Calculated properties

formula  symmetry  system  theory  remark  result  measured
Ge2STe  R3m  (11-20) surface, 6.0 Å film  optB86b-vdW  -  ionization potential 4.85 eV  -
m-zirconium oxide  -  Ca substitutional on Zr ($\mathrm{Ca_{Zr}}$), 1 of 8 replaced  HSE06  doubtful: it includes the strain energy of another functional's geometry  substitution energy 7.39 eV  -
Ga$_2$Co$_3$V (1 1 0)  P4/mmm  7.6-Å-thick slab  PBEsol  -  work function 4.71 eV  -
InCu$_2$IrSc$_4$  R-3m  -  PBEsol  -  density of states within about 0.4 eV of the Fermi level 0.653 states/eV per atom  -
MgGa2GeN4  I-42m  -  HSE12  -  computed smallest direct gap 3.839 eV  -
Ga$_2$Au$_5$Ge$_2$  C2/m  -  HSE06  -  density of states within about 0.4 eV of the Fermi level 0.296 states/eV per atom  -
Cr  Pm-3n  Mg substituting for Cr (12-fold site), 6.25% Mg  r2SCAN  doubtful  mean distance from the doped site to its 12 nearest neighbours 2.606 Å  -
titanium disilicide  P3$_2$12  -  BEEF-vdW  -  density of states within about 0.4 eV of the Fermi level 0.421 states/eV per atom  -
Cu$_3$Au$_4$ (1 0 0)  I4/mmm  7.3-Å-thick slab  r2SCAN  -  mean distance to the nearest neighbour 2.541 Å; distance between the film's outermost nuclei 5.924 Å; shortest distance between two atoms 2.428 Å  -
Ag2In2STe2Se  C2  -  DD-RSH-CAM  -  computed band gap 1.25 eV  -
Si$_2$CGe (1 0 0)  C2  6.9-Å-thick slab  LDA  doubtful: it includes the strain energy of another functional's geometry  surface energy 1.42 J/m²  -
BiSb$_3$Se$_4$Te$_2$  Cm  free-standing 2D crystal, N = 2 layers  r²SCAN+D3(BJ)  -  cleavage energy 0.31 J/m²  -
Nb$_5$S$_4$  I4/m  Cl substitutional on S ($\mathrm{Cl_{S}}$), 1 of 12 replaced  GFN1-xTB (tight binding)  -  density of states within about 0.4 eV of the Fermi level 1.397 states/eV per atom  -
Ga$_3$NAsSb  Cm  -  r2SCAN  -  volume 20.0 Å³ per atom  -
VMo$_3$S$_6$Se$_2$  Pm  neutral Se on the S site ($\mathrm{Se_{S}}$) (site 2 of 6), simulation box of 24 atoms  PBEsol+DMFT  -  largest lasting moment of a d shell in the paramagnet 0.281 μB; largest instantaneous moment of a d shell 1.806 μB  -
Sb6S4Se2Te3  -  neutral S-on-Se antisite (3-fold site) in a sheet, 30-atom cell  HISS  -  computed widest gap near the Fermi level 1.194 eV; computed gap between filled and empty levels 1.194 eV  -
WTa$_2$Zr$_2$C$_5$  C2/m  O substitutional on C ($\mathrm{O_{C}}$) (next to 3 Ta and 3 Zr), 1 of 15 replaced  PBEsol  -  density of states within about 0.4 eV of the Fermi level 0.278 states/eV per atom  -
Cr3AgO8  P-1  -  PBEsol+DMFT  -  largest lasting moment of a d shell in the paramagnet 2.798 μB; largest instantaneous moment of a d shell 2.990 μB  -
Sc$_3$C$_2$  P-3m1  neutral missing C atom ($\mathrm{V_{C}}$), C-rich limit, 35-atom supercell  PBEsol  -  defect formation energy 0.56 eV  -
AsTe$_2$  C2/m  Br substitutional on Te ($\mathrm{Br_{Te}}$) (3-fold site), 1 of 24 replaced  HSE06  doubtful: the cells may differ in a second way, such as a distortion that only some of them made, so their differences needn't come from the stated change  computed gap between filled and empty levels 0.000 eV  -
NiRe2O8  P-3m1  sheet, 2 layers  rMS-RPBEl  -  largest spin moment on one atom 1.679 μB  -
Ga$_4$PtY  P2$_1$/m  neutral Y on the Ga site ($\mathrm{Y_{Ga}}$) (5-fold site), simulation box of 24 atoms  vdW-DF2  -  density of states within about 0.4 eV of the Fermi level 0.333 states/eV per atom  -
ilmenite-type nickel titanium oxide  -  -  r2SCAN  -  net moment 0.40 μB per atom  saturation moment per atom 0.446 μB (in a saturating field, 1.5 K, pulsed-field magnetisation)
Fr2NaTlF6  Fm-3m  neutral Tl vacancy, 40-atom cell  PBEsol  -  net spin moment of the cell 3 μB  -
ordered Hf$_{0.5}$Ti$_{0.5}$SiO$_4$ (0 0 1)  Immm  9.6-Å-thick slab  HISS  -  computed band gap 3.28 eV  -
RhTlFr$_2$F$_6$ (1 1 0)  Fm-3m  6.5-Å-thick slab  HSE06  -  electron affinity 1.83 eV  -
Y$_3$Sb$_2$S (10-10)  P-3m1  10.8-Å-thick slab  r2SCAN  -  surface energy 1.42 J/m²  -
PdIrSi$_2$ (0 1 0)  Pmc2$_1$  12.1-Å-thick slab  r²SCAN+SOC  -  surface energy 1.97 J/m²  -
NiRb$_3$O$_2$  -  thin (100)-oriented layer, ~9 Å thick, outermost Rb replaced by Na  HISS  -  net moment 0.17 μB per atom  -
NaO$_2$Cl (1 0 0)  C2/c  14.5-Å-thick slab  PBEsol  -  ionization potential 5.21 eV  -
ordered AgGaSe$_{1.5}$Te$_{0.5}$  C2  Sb substitutional on Se ($\mathrm{Sb_{Se}}$) (site 1 of 2), 1 of 12 replaced  LDA  doubtful  net spin moment of the cell 0.010 μB; largest spin moment on one atom 0.002 μB  -
InAg$_2$Au (1 0 0)  I4/mmm  4.1-Å-thick slab  r2SCAN  -  mean distance to the nearest neighbour 2.828 Å; distance between the film's outermost nuclei 2.734 Å; shortest distance between two atoms 2.825 Å  -